Ca2PbCl6 [#162] / r²SCAN+D3(BJ) / mh* (harmonic average over directions): 1.299 m_0 / Voigt–Reuss–Hill shear modulus: 9.14 GPa / isotropic Young's modulus in the Voigt–Reuss–Hill (VRH) scheme: 23.45 GPa / C11: 47.82 GPa / C12: 14.11 GPa
Ga2SiSe [I-42d] / HSE06 hybrid DFT / E_form: -0.31 eV atom⁻¹
GaB3N2P2 [#6] / HSE06 hybrid DFT / DOS within ~0.2 eV of EF: 0.110 states/eV per atom
Zn2SO4 [#13] / r2SCAN meta-GGA (remark: doubtful: it includes the strain energy of another functional's geometry) / E_form: -1.32 eV atom⁻¹
In2S2Te [R3m], -1.5% uniaxial strain along [0001] / HSE06+D3(BJ) / computed energy gap: 0.00 eV
MnTe [P4/nmm] / HSE06 hybrid DFT (remark: not the ground state) / computed energy gap: 0.00 eV [measured: MnTe (NiAs type, P63/mmc): band gap 1.27 eV]
WCoCu4 [#216] / WC / DOS within ~0.2 eV of EF: 0.523 states/eV per atom / spin polarization near EF: -1.45 % / maximum local spin moment: 1.001 μ_B
Pb4SiGe3 [#160] / SevenNet-l3i5 (machine-learned potential) (remark: doubtful: it relaxed to a cell whose proportions differ from the given one's by over 8%) / lowest zone-centre optic mode frequency (negative when imaginary): 11.02 cm⁻¹
C3H9Br2IS [#15] / r2SCAN meta-GGA / average volume per atom: 15.4 Å3/atom [measured: volume 15.46 Å³/atom (293 K, diffraction)]
Zr2TiS6 [#162], P-31m configuration, 33% heteroatomic pairs / rev-vdW-DF2 / configurational energy relative to the ordered P-31m structure containing 67% unlike pairs: 3.198 meV atom⁻¹
Ga7AlSe5S3 [#156], (0001)-plane biaxial strain: +2.25%, cell clamped out of plane / rev-vdW-DF2 / energy difference ΔE with respect to the unstrained lattice: 7.712 meV atom⁻¹ / average in-plane stress (tensile positive): 2.457 GPa
Zr2VAl3 [#166], opposite spins on successive (10-10) layers / r2SCAN meta-GGA / DOS within ~0.4 eV of EF: 0.698 states/eV per atom / maximum local spin moment: 1.571 μ_B
RuAl3Co2 [P3m1] / mTASK / net magnetization: 0.80 μB per atom
La4PdAuSn8 [#8] / r2SCAN meta-GGA / average distance from the Au site to its 5 nearest neighbors: 2.763 Å
C20H10N4S2 [#2], under 1 GPa pressure / rVV10 / lowest zone-centre optic mode frequency (negative when imaginary): 27.26 cm⁻¹
BaLaFe2O6 [#123] / MS-B86bl / net magnetization: 0.74 μB per atom
Ge4Si5C3 [#156], biaxially strained by -0.8% in the (0001) plane / MACE-MPA-0 (machine-learned potential) / energy difference ΔE with respect to the unstrained lattice: 0.852 meV atom⁻¹ / average in-plane stress (tensile positive): -1.064 GPa
W6Ru7 [#166] / DFT-LDA (remark: doubtful: it includes the strain energy of another functional's geometry) / E_form: 0.18 eV atom⁻¹
L12 PtNi3, ISPIN = 1 / HSE06 hybrid DFT / computed energy gap: 0.00 eV
HgPbSSe [#10] / HLE17 / computed energy gap: 1.48 eV
Mn4OsGa [C2/m] / DFT (PBEsol) (remark: doubtful) / ρ: 10.94 g cm⁻³ / mean distance to the closest neighbouring atom: 2.511 Å / a: 8.213 Å / b-axis length: 3.679 Å / unit-cell parameter c: 5.101 Å / conventional-cell β: 109.2 °
CO2 phase III, biaxially strained by +0.75% in the (010) plane / DD-RSH-CAM / computed minimum vertical band gap: 12.93 eV
Co4Ni5Pt [Amm2], +5.4% shear strain between [100] and [001] / DFT (PBEsol) / net magnetization: 1.03 μB per atom
SnSe, 2D slab, in-plane strain: +6%, biaxial / DFT (PBEsol) / lowest zone-centre optic mode frequency (negative when imaginary): 45.87 cm⁻¹